Calculated properties

| Formula | Space group | lab value | Method | Remark | Result |
|---|---|---|---|---|---|
| LiScOS | P21/c | - | DFT-r2SCAN | - | energy spacing of the two uppermost valence bands 0.21 eV |
| Mg4Pd3Au2 | C2/m | - | DFT-r2SCAN | - | interband part of Im ε(ω) at a photon energy of 0.5 eV 79; interband part of Im ε(ω) at a photon energy of 0.75 eV 49; interband part of Im ε(ω) at a photon energy of 1 eV 32; interband part of Im ε(ω) at a photon energy of 1.25 eV 17; interband part of Im ε(ω) at a photon energy of 1.5 eV 11; interband part of Im ε(ω) at a photon energy of 2 eV 8.1 |
| Ti4FeIr | P4/mmm | - | DFT-r2SCAN | - | average Bader volume of Ti 11.9 Å³; average Bader volume of Fe 17.9 Å³; average Bader volume of Ir 22.2 Å³ |
| Zr2AgAl3 | R-3m | - | DFT-r2SCAN | - | magnetization 0.17 T; spin polarization at the Fermi level -25 % |
| Li2MgHfO4 | I-4m2 | - | DFT-r2SCAN | - | m*_DOS (electrons) 1.1 m0; 300 K effective density of conduction-band states NC 3.1e+19 cm⁻³; energy separation to the next conduction band 1.05 eV; mh 1.6 m0; mdh* 4.2 m0; valence band effective density of states Nv at 300 K 2.2e+20 cm⁻³ |
| ZrMnAl | Imma | - | DFT-r2SCAN | - | maximum ρλ over the transport axes 18.5 ×10⁻¹⁶ Ω m²; current spin polarisation P 19 % |
| Y3As2S | Immm | - | DFT-r2SCAN | - | average Bader volume of Y 15.5 Å³; average Bader volume of As 32.9 Å³; average Bader volume of S 28.8 Å³ |
| Pr3Tl | Pm-3m | - | DFT-r2SCAN | - | mean Bader charge on praseodymium atoms 0.62 e; mean Bader charge on thallium atoms -1.85 e |
| K2NaAlSb2 | Ibam | - | r2SCAN+rVV10 | - | K/G 1.72; longitudinal sound velocity 3.50 km s⁻¹; shear wave velocity 2.01 km s⁻¹; average sound velocity 2.23 km s⁻¹; Debye temperature TD 209 K; lower limit of lattice thermal conductivity 0.42 W/(m K) |
| SeOF | P1 | - | r2SCAN+rVV10 | - | electron effective mass along a direction 13° from [110] 0.84 m0; electron effective mass along a direction 11° from [1−10] 1.6 m0; electron effective mass along a direction 6° from the reciprocal axis c* 7.6 m0 |
| NiTeS2 | R-3m | - | DFT-r2SCAN | - | Ni 3d PDOS at EF (states/eV/Ni atom) 0.37; Te 5s PDOS at EF (states/eV/Te atom) 0.039; Te 5p PDOS at EF (states/eV/Te atom) 0.64; S 3p PDOS at EF (states/eV/S atom) 0.38 |
| SrSc2(SeO3)4 | P-1 | - | DFT-r2SCAN | - | number of 3d electrons per scandium atom in filled states 1.2; occupied Sc 3d band center relative to the valence band maximum -3.17 eV; number of 4p electrons per selenium atom in filled states 2.1; occupied Se 4p band center relative to the valence band maximum -4.77 eV; number of 2p electrons per oxygen atom in filled states 4.9; occupied O 2p band center relative to the valence band maximum -2.57 eV |
| Ni2Cu2Ga | C2/m | - | DFT-r2SCAN | - | interband part of Im ε(ω) at a photon energy of 0.5 eV 41; interband part of Im ε(ω) at a photon energy of 0.75 eV 21; interband part of Im ε(ω) at a photon energy of 1 eV 21; interband part of Im ε(ω) at a photon energy of 1.25 eV 19; interband part of Im ε(ω) at a photon energy of 1.5 eV 18; interband part of Im ε(ω) at a photon energy of 2 eV 13 |
| Sn3SeS3 | Cmcm | - | r2SCAN+rVV10 | - | Sn 5s PDOS at EF (states/eV/Sn atom) 0.26; Sn 5p PDOS at EF (states/eV/Sn atom) 0.13; Se 4p PDOS at EF (states/eV/Se atom) 0.42; S 3p PDOS at EF (states/eV/S atom) 0.32 |
| Ni2PdS4 | Fd-3m | - | DFT-r2SCAN | metallic, and in good metals electrons carry most of the heat | K/G 3.55; longitudinal sound velocity 5.58 km s⁻¹; shear wave velocity 2.52 km s⁻¹; average sound velocity 2.85 km s⁻¹; Debye temperature TD 337 K; lower limit of lattice thermal conductivity 0.93 W/(m K) |
| NdAsS | Pnma | - | DFT-r2SCAN | - | ε1 at 633 nm 11; imaginary dielectric function ε2(633 nm) 13 |
| C5H5CdCl3N4 | P21/c | - | r2SCAN+rVV10 shifted to the HSE06 gap | - | refractive index along the b axis at 589 nm 1.67; refractive index n for 589 nm light polarised at 29° to the c axis 1.85; index of refraction at 22° to the a-axis for a wavelength of 589 nm 1.95 |
| K2Zn2Te2S | C2/m | - | r2SCAN+rVV10 | - | calculated lowest direct energy gap with spin–orbit effects 2.08 eV |
| NaAgPuSe3 | Cmcm | - | r2SCAN+rVV10 | - | average Bader volume of Na 10.7 Å³; average Bader volume of Ag 20.6 Å³; average Bader volume of Pu 19.8 Å³; average Bader volume of Se 32.9 Å³ |
| C2H8CoMoN2O4 | P21/c | volume 9.64 Å³/atom (293 K, diffraction) | r2SCAN+rVV10 | - | average volume per atom 9.1 Å³/atom |
| V2WI12 | C2/m | - | r2SCAN+U+rVV10 | - | magnitude of the spin contribution to the vanadium magnetic moment in the presence of SOC 2.04 μ_B; magnitude of the spin contribution to the tungsten magnetic moment in the presence of SOC 1.54 μ_B; magnitude of the spin contribution to the iodine magnetic moment in the presence of SOC 0.11 μ_B; total spin magnetic moment with spin-orbit coupling 4.73 μB per formula unit |
| Tl2CrHf2S6 | C2/m | - | DFT-r2SCAN | - | Vzz(Hf) -3.45 ×10²¹ V/m²; ηQ(Hf) 0.64; absolute value of eQV_zz/h at the hafnium nucleus 281 MHz; highest Hf NQR frequency 57.6 MHz |
| LaIr3Al2 | P6/mmm | - | DFT-r2SCAN | - | elastic constant C11 301 GPa; elastic constant C12 88.4 GPa; elastic constant C13 133 GPa; elastic constant C33 293 GPa; elastic constant C44 85.0 GPa |
| NiTiTe2 | Cmce | - | r2SCAN+rVV10 | - | Vzz(Ni) -1.40 ×10²¹ V/m²; ηQ(Ni) 0.78; absolute value of eQV_zz/h at the nickel nucleus 5.48 MHz; highest Ni NQR frequency 3.00 MHz; Vzz(Ti) 4.00 ×10²¹ V/m²; ηQ(Ti) 0.22 |
| Np2Rh2In | P4/mbm | - | DFT-r2SCAN | - | bare plasma frequency ωpl 1.70 eV; root-mean-square Fermi velocity 1.82 ×10⁵ m/s; product of electrical resistivity ρ and carrier mean free path λ 33.6 ×10⁻¹⁶ Ω m²; minimum plasma energy ħω_p 1.68 eV; ħω_p (max) 1.72 eV; ρ × λ (best axis) 32.7 ×10⁻¹⁶ Ω m² |
| C7H14Cl2N4O2Zn | P-1 | - | r2SCAN + SOC | - | spin splitting of the valence band 0.00 meV; valence-band spin-splitting coefficient α 0.00 eV Å; spin splitting of the conduction band 0.00 meV; conduction-band spin-splitting constant α 0.00 eV Å |
| InSb3(PO4)6 | Pc | - | DFT-r2SCAN | - | average volume per atom 12.7 Å³/atom |
| Na2PdS2 | Cmc21 | - | DFT-HSE06 | - | calculated Eg^dir 2.59 eV; calculated band gap with SOC 2.03 eV |
| K2ZnCoF6 | Fm-3m | - | r2SCAN+U | - | antiferromagnetic transition temperature 2.2 K; T_MFA 5.6 K; asymptotic Curie temperature -16 K |
| LaPd2Au10 | Fmmm | - | DFT-r2SCAN | - | average Bader volume of La 20.9 Å³; average Bader volume of Pd 15.6 Å³; average Bader volume of Au 19.3 Å³ |
| Au2Zn2In | I4/mmm | - | DFT-r2SCAN | - | reflectivity at 450 nm 76 %; reflectivity at 550 nm 78 %; reflectivity at 633 nm 76 %; reflectivity at 650 nm 75 % |
| Cu4O(PO4)2 | Pnma | - | r2SCAN+U | - | mean Bader charge on copper atoms 1.29 e; mean Bader charge on phosphorus atoms 3.88 e; mean Bader charge on oxygen atoms -1.44 e |